When Pb_Bi in La2BiSbTe2 (P-4m2, No. 115) (1 in 4) is calculated with HSE06, the computed energy of the lowest unoccupied state relative to the highest occupied state is 0.000 eV.

When CrRuPt4 (Amm2) is calculated with PET-OMat-S (machine-learned potential), the transverse elastic wave velocity in the polycrystal is 2.031 km/s and the Debye temperature derived from elastic moduli is 276.8 K.

We ran LDA on a (100)-oriented surface of InAl2As2Sb (I-4m2, No. 119) (8.5 Å film) (remark: doubtful: it includes the strain energy of another functional's geometry) and found that its γ_surf is 0.73 J/m².

When neutral V_Zr (14-fold site) in Zr6MnSn2 (P-62m, No. 189) (27-atom cell) is calculated with PBEsol, the N(E) within ~0.4 eV of EF is 1.006 states/eV per atom.

When a (101)-oriented surface of V8Sn (I4/mmm, No. 139) (11.5 Å film) is calculated with PET-OMat-S (machine-learned potential), the γ_surf is 2.21 J/m².

We ran MS0 on Ba substituting for Sr in Sr3Pt4Zn4 (I-43m) (16.7% Ba) (remark: doubtful: the cell isn't fully relaxed) and found that its N(E) within ~0.4 eV of EF is 0.354 states/eV per atom.

We ran PBEsol on neutral Na_Mg in KNaMg2P2 (P4mm, No. 99) (24-atom cell, from the pure elements) and found that its E_form is 1.83 eV.

When a slab cut parallel to the (110) plane of GaSnBi (about 12 Å thick) is calculated with PBEsol (remark: doubtful), the N(E) within ~0.2 eV of EF is 0.436 states/eV per atom.

When a (100)-oriented surface of USiS (P4/nmm, No. 129) (9.3 Å film) is calculated with r2SCAN, the work function is 3.63 eV.

We ran r2SCAN on a (10-10)-oriented surface of Au3Bi5Sb (P31m, No. 157) (17.6 Å film) and found that its N(E) within ~0.2 eV of EF is 0.474 states/eV per atom.

We ran r2SCAN+rVV10 on a (100)-oriented surface of Ti2Co2Pd (P4/mbm, No. 127) (6.7 Å film) and found that its computed bandgap is 0.00 eV.

We ran PBEsol on a (001)-oriented surface of MgRh2Si (Cmcm, No. 63) (10.5 Å film) and found that its γ_surf is 2.18 J/m².

When a (11-20)-oriented surface of CdHg2ZnS4 (P3m1, No. 156) (8.1 Å film) is calculated with r2SCAN+rVV10 (remark: doubtful: it includes the strain energy of another functional's geometry), the γ_surf is 0.40 J/m².

We ran HSE06 on Co3RhAs4S4 (R3, No. 146) and found that its calculated density is 6.695 g/cm^3, its average nearest-neighbor distance ⟨dNN⟩ is 2.280 Å, its lattice constant a is 7.928 Å, its c-axis lattice parameter is 9.673 Å, its average distance from Rh to its 6 nearest neighbors is 2.389 Å and its average distance from Co to its 6 nearest neighbors is 2.319 Å.

When SrLaTi2O6 (Pmn21) is calculated with OFR2, the N(E) within ~0.4 eV of EF is 0.297 states/eV per atom.

We ran HISS on neutral V_Ir (14-fold site) in Mg2Ta2Ir3 (R-3m, No. 166) (28-atom cell) and found that its N(E) within ~0.4 eV of EF is 0.345 states/eV per atom.

When lithium aluminum diselenide (I-42d, No. 122) is calculated with LDA, the computed bandgap is 2.87 eV. In the lab, LiAlSe2 (Pna21) shows a band gap of 3.6 eV (powder, optical band gap).

When Zn_Co (site 1 of 2) in Y5Co2Si (Fmmm, No. 69) (1 in 8) is calculated with PBEsol, the N(E) within ~0.4 eV of EF is 1.010 states/eV per atom.

When Si_Ge in ZrCuGeAs (P4/nmm, No. 129) (12.5% Si) is calculated with r2SCAN, the N(E) within ~0.4 eV of EF is 0.160 states/eV per atom.

When Pd_Al in aluminium nitride (F-43m, No. 216) (1 in 27) is calculated with HSE06, the computed energy of the lowest unoccupied state relative to the highest occupied state is 1.624 eV, the net μ_spin per cell is 3 μB and the maximum site-projected spin moment is 1.161 μB.

When a (11-20)-oriented surface of MgHgZn2S4 (R3m, No. 160) (7.8 Å film) is calculated with PBEsol, the γ_surf is 0.39 J/m².

When the (101) surface of Sc4TiIn5 (P4/mmm) (9.3 Å film) is calculated with r2SCAN (remark: doubtful: two programs disagree under PBEsol), the N(E) within ~0.2 eV of EF is 0.641 states/eV per atom and the maximum site-projected spin moment is 0.761 μB.

When RhNi2Al3 (P4/mmm, No. 123) is calculated with HSE06, the N(E) within ~0.4 eV of EF is 0.264 states/eV per atom.

We ran OFR2 on Mg6CrMnO8 (P4/mmm, No. 123) and found that its N(E) within ~0.4 eV of EF is 0.123 states/eV per atom, its spin polarization P close to the Fermi level is -13.68 % and its maximum site-projected spin moment is 4.371 μB.